DFT results

Co-Ru compound CoRu7 in Fm-3m, #225, in the unit cell of CoNi7
functional: TASK
net magnetic moment μ: 0.00 Bohr magnetons per atom

zirconium chromium nitride Zr4CrN5 in R-3m, #166, under uniaxial strain of +2.4% in the [0001] direction
functional: DFT (r2SCAN)
net magnetic moment μ: 0.22 Bohr magnetons per atom

silver iron tin sulfide Ag2FeSnS4 in Fmm2, #42, +2% biaxial strain parallel to (001)
functional: HSEsol
net magnetic moment μ: 0.00 Bohr magnetons per atom

Mn4PAs3 in Pm, #6, under uniaxial strain of +1.2% in the [001] direction
functional: DFT (r2SCAN)
net magnetic moment μ: 1.03 Bohr magnetons per atom

Ni-Li compound Ni3Li in Pmm2, #25
functional: DFT (r2SCAN)
net magnetic moment μ: 0.45 Bohr magnetons per atom

C14H24N2NiO15P4 in C2/c, #15, under 2 GPa pressure
functional: r²SCAN+rVV10
net magnetic moment μ: 0.03 Bohr magnetons per atom

CaGd3Se4 in Cmmm
functional: DFT (PBEsol)
remark: not the ground state
net magnetic moment μ: 2.56 Bohr magnetons per atom

iron cobalt boride FeCoB2 in Pmc2_1, #26
functional: mBEEF
net magnetic moment μ: 0.27 Bohr magnetons per atom

FeCo4Ga3 in R-3m, -3% biaxial strain in the (0001) plane
functional: MS-B86bl
net magnetic moment μ: 0.71 Bohr magnetons per atom

Mn-Pd compound Mn2Pd3 in I4/mmm, #139, parallel magnetic moments
functional: DFT (PBEsol)
net magnetic moment μ: 1.78 Bohr magnetons per atom

Cr-Co-Al compound Cr3CoAl4 in P4/mmm, #123
functional: DFT (r2SCAN)
net magnetic moment μ: 1.15 Bohr magnetons per atom

Pd-Fe-Pt compound Pd3FePt4 in P4/mmm, #123
functional: DFT (LDA)
net magnetic moment μ: 0.42 Bohr magnetons per atom

Fe-Rh compound FeRh7 in I4/mmm, #139
functional: DFT (r2SCAN)
net magnetic moment μ: 0.46 Bohr magnetons per atom

strontium nickel oxide Sr2Ni3O5 in Cmmm, #65
functional: mBEEF
net magnetic moment μ: 0.03 Bohr magnetons per atom

CoPt6In in P4/mmm
functional: DFT (LDA)
remark: not the ground state
net magnetic moment μ: 0.37 Bohr magnetons per atom

EuZnSbF in P4/nmm, #129
functional: DFT (r2SCAN)
net magnetic moment μ: 1.74 Bohr magnetons per atom

neptunium silicide NpSi in P2_1/m, #11
functional: DFT (LDA)
net magnetic moment μ: 0.00 Bohr magnetons per atom

barium cobalt germanide BaCo2Ge in P6_3/mmc, #194, under 6 GPa pressure
functional: hybrid DFT (HSE06)
remark: doubtful
net magnetic moment μ: 0.90 Bohr magnetons per atom

manganese nickel antimonide MnNiSb2 in P-3m1, #164
functional: AM05
remark: not the ground state
net magnetic moment μ: 0.91 Bohr magnetons per atom

Zr-Co-Ni-Pb compound Zr2CoNiPb2 in P-4m2, #115
functional: WC
net magnetic moment μ: 0.11 Bohr magnetons per atom

Co-Pd compound CoPd3 in Pmmn, #59
functional: DFT (PBEsol)
net magnetic moment μ: 0.78 Bohr magnetons per atom
experimental value: CoPd3 (phase not stated): saturation moment per atom = 0.85 μB (extrapolated to 0 K and infinite field, magnetic induction)

FeAg3C6N6 in P-31m, #162
functional: WC
net magnetic moment μ: 0.06 Bohr magnetons per atom

LiFeO2 in I41/amd, spins up-down-up-down
functional: DFT (LDA)
net magnetic moment μ: 0.00 Bohr magnetons per atom

platinum nickel fluoride PtNiF2 in R-3m, #166, +2.4% biaxial strain parallel to (0001)
functional: DFT (LDA)
net magnetic moment μ: 0.49 Bohr magnetons per atom

strontium calcium ruthenium oxide Sr2CaRuO6 in I4/m, #87, (001) biaxial strain, ε_∥ = -2.4%, ε_⊥ = 0
functional: hybrid DFT (HSE06)
net magnetic moment μ: 0.20 Bohr magnetons per atom

sodium lithium manganese hydride Na2LiMnH6 in P-3m1, #164
functional: hybrid DFT (HSE06)
net magnetic moment μ: 0.20 Bohr magnetons per atom

magnesium manganese selenide Mg2MnSe3 in Imm2, #44, collinear up-up-down state
functional: DFT (PBEsol)
net magnetic moment μ: 0.28 Bohr magnetons per atom

Mn-Ag compound MnAg3 in P4/mmm, #123, sheared by +1.2% between the [110] and [001] axes
functional: DFT (PBEsol)
net magnetic moment μ: 0.00 Bohr magnetons per atom

Gd2C in R-3m
functional: DFT (PBEsol)
net magnetic moment μ: 5.09 Bohr magnetons per atom
experimental value: saturation moment per atom = 5.2 μB (anti-CdCl2-type layered rhombohedral, single crystal, 2 K, vibrating sample magnetometry)

CdI2-type FeBr2 in P-3m1, #164, parallel magnetic moments
functional: r²SCAN+rVV10
net magnetic moment μ: 1.33 Bohr magnetons per atom
experimental value: FeBr2 (P-3m1): saturation moment per atom = 1.416 μB (in a saturating field, 4.2 K, magnetization above the metamagnetic transition at 3.15 T)

calcium manganese oxide Ca2MnO3 in Immm, #71, uniaxial strain ∥ [010]: +3.6%, transverse dimensions constant
functional: DFT (r2SCAN)
net magnetic moment μ: 0.00 Bohr magnetons per atom

VW3N5 in Cm, on the lattice of Nb3VN5
functional: DFT (r2SCAN)
net magnetic moment μ: 0.26 Bohr magnetons per atom